First-principles data

CuBiSeO (P4/nmm), under an applied pressure of 16 GPa | B3LYP | computed energy gap 1.98 eV; vs measured: CuBiSeO (ZrCuSiAs type, P4/nmm) at ambient pressure: band gap = 0.8 eV
ScInAl2O6 (R3), -1% biaxial strain in the (0001) plane | PET-OMAD-S (machine-learned potential) | average volume per atom 9.9 Å^3/atom
NbTaO$_{5}$ (P2/m), under biaxial strain of -1.5% in the (100) plane, other dimensions fixed | PBEsol (remark: doubtful) | m$_{e}$* 0.71 mₑ
karrooite (Ti$_{2}$MgO$_{5}$) (Cmcm), under biaxial strain of +1.5% in the (001) plane, other dimensions fixed | rigid-ion Morse (force field) | strain energy 6.545 meV/atom | direction-averaged in-plane stress σ$_{ip}$ (positive for tension) 5.747 GPa
B2 IrAl (Pm-3m), at 2 GPa | revTPSS | average volume per atom 13.3 Å^3/atom
ZrHf$_{2}$S$_{3}$Se$_{3}$, freestanding sheet, ε = +2% along the shortest lattice translation, zero transverse strain | HSE06@PBE | electron affinity 4.67 eV
ordered SnSe$_{1.25}$S$_{0.75}$ (Cm), -2% biaxial strain parallel to (010) | PET-MAD-S 1.6 (machine-learned potential) | average volume per atom 25.0 Å^3/atom
ordered PbS$_{0.5}$Se$_{0.5}$ (P4/nmm) | LDA (VWN) | computed energy gap 0.24 eV; vs measured: PbS0.5Se0.5 (alloy, Fm-3m): band gap = 0.33 eV (300 K)
V$_{2}$Ti$_{3}$N$_{5}$ (R$\bar{3}$m), uniaxially strained by +2% along [0001] | r2SCAN | computed energy gap 0.00 eV
PbSnSbCl (Amm2) | LDA | D(E) averaged from about 0.2 eV below to about 0.2 eV above E$_{F}$ 0.340 states/eV per atom | Fermi velocity averaged over the Fermi surface 6.838 10⁵ m/s
MnGa2O4 (Fd-3m) | PBE (remark: not the ground state) | largest on-site spin moment 4.488 μ_B; vs measured: ordered moment = 3.6 μB (cubic, for Mn, 4.2 K)
ScAl2N3 (Immm) | LDA | average volume per atom 9.2 Å^3/atom
GaAlSc$_{4}$N$_{6}$ (P4/nmm), under biaxial strain of +1.5% in the (100) plane, other dimensions fixed | PBEsol | ⟨d$_{NN}$⟩ 2.151 Å | smallest first-neighbour distance of scandium 2.130 Å | distance from Sc to its farthest first-shell neighbor 2.353 Å
PdIr$_{3}$ (Pm$\bar{3}$m), at the lattice parameters of Ni$_{3}$Pd | PBEsol | D(E) averaged from about 0.2 eV below to about 0.2 eV above E$_{F}$ 1.108 states/eV per atom | shear modulus (VRH average) 332.4 GPa | E$_{VRH}$ 881.8 GPa | elastic stiffness c11 1149 GPa | elastic stiffness c12 694.8 GPa | elastic stiffness c44 429.0 GPa
YNa$_{2}$Se$_{2}$F (Cmmm) | PBEsol (remark: without LO-TO splitting) | highest Γ-point phonon frequency 386 cm-1
ordered TiVSi$_{1.5}$Ge$_{0.5}$ (Pmm2) | PBE | average volume per atom 14.3 Å^3/atom